Li₅OBr₃ (space group Immm) by r2SCAN (remark: without LO-TO splitting) => highest optical phonon frequency at Γ 497 cm⁻¹
Ge₂SiO₄(BO₃) (space group P1) by HSE06 => computed band gap 5.20 eV
Li7AuN2 (space group Cmmm), start: r²SCAN by G0W0 from r²SCAN => G0W0-corrected r2SCAN minimum direct band gap 0.57 eV, energy of the minimum direct gap above Eg in r²SCAN-based G₀W₀ 0.00 eV
Li₅Mg₃Pd₅Ge₅ (space group R3m), wavelength: 532, thickness: 10 by PBEsol => minimum plasma frequency over polarization directions 4.98 eV, plasma frequency anisotropy ωp,mid/ωp,max along the principal axes 1, energy width ΔE of the transparent range above the lowest plasmon resonance 0.00 eV, reflectance (532 nm) 68 %, plasmonic FOM (−Re ε/Im ε) at 532 nm 1.95, L* colour parameter 88
CaClF₃ (space group Amm2) by HSE06 => computed Eg (direct) 4.47 eV
Cs2Sn2BrCl5 (space group Pmc21) by r²SCAN+rVV10 => E_form -1.65 eV atom⁻¹
Na₆Pd₂As (space group P6̄2m) by r2SCAN => net spin moment 0.00 μ_B/atom
Lu2AgAuO4 (space group P2/m) by r2SCAN => conduction-band effective mass 0.64 m₀
α-SnS (space group Pnma) by r²SCAN+rVV10 => mh* along the heaviest direction 3.65 m₀, VB1–VB2 splitting at the VBM 0.21 eV, minimum CB to CB+1 separation ΔE_min around the CBM 0.72 eV, smallest energy separation to the next band among states near the valence band maximum 0.00 eV, lightest in-plane electron effective mass 0.18 m₀, in-plane electron effective mass anisotropy ratio (max/min) 1.3 [expt.: hole mass 0.95 m_e (orthorhombic, density-of-states)]
Li₂CaSiO₄ (lithium calcium silicate) (space group I4̄2m) by BEEF-vdW => volume per atom 10.7 Å3/atom [expt.: volume 10.33 Å³/atom (diffraction)]
Cd₃SnSe₅ (space group P1) by r²SCAN+rVV10, averaged at 300 K => average effective mass of holes 0.61 m₀
Zr₃Sb (space group I4̄) by r2SCAN => spin polarization of the current (negative for minority spin) 0.0 %, minimum plasma frequency over all directions 1.18 eV, highest Drude plasma frequency along any direction 1.47 eV, ρ × λ 50.2 10⁻¹⁶ Ω m², resistivity times electron mean free path along the axis where the product is smallest 40.7 10⁻¹⁶ Ω m², resistivity scaling figure of merit ρ0 × λ (worst axis) 56.8 10⁻¹⁶ Ω m²
Li₇NBr₄ (space group Imm2) by r2SCAN => net spin moment 0.00 μ_B/atom
monoclinic HfO2 (space group P21/c), temperature: 300 by Boltzmann equation in PET-OMAD (on a structure that the potential relaxed and DFT didn't) => average lattice thermal conductivity at 300 K from the Boltzmann transport equation with a machine-learned potential 11.18 W m-1 K-1 [expt.: thermal conductivity 1.14 W/(m K) (monoclinic)]
Cd(SCN)₂ (cadmium thiocyanate) (space group C2/m) by r2SCAN => E_form 0.06 eV atom⁻¹ [expt.: Cd(SCN)2 (phase not stated): formation enthalpy 12.43 kcal/mol (298 K)]
HgWO₄ (mercury tungstate) (space group I4₁/a) by r²SCAN+rVV10 => E_form -1.70 eV atom⁻¹ [expt.: HgWO4 (C2/c): formation enthalpy -937 kJ/mol (298 K)]